First-principles data

We ran GFN1-xTB (tight binding) on SnGe<sub>7</sub>C<sub>4</sub> (P3m1) and found that its average volume per atom is 16.5 Å3/atom.
When sphalerite (zinc sulfide) (+1% biaxial strain in the (001) plane) is calculated with DFT (LDA), the average volume per atom is 18.8 Å3/atom. As measured, unstrained ZnS (F-43m) has a volume of 19.84 Å³/atom (diffraction).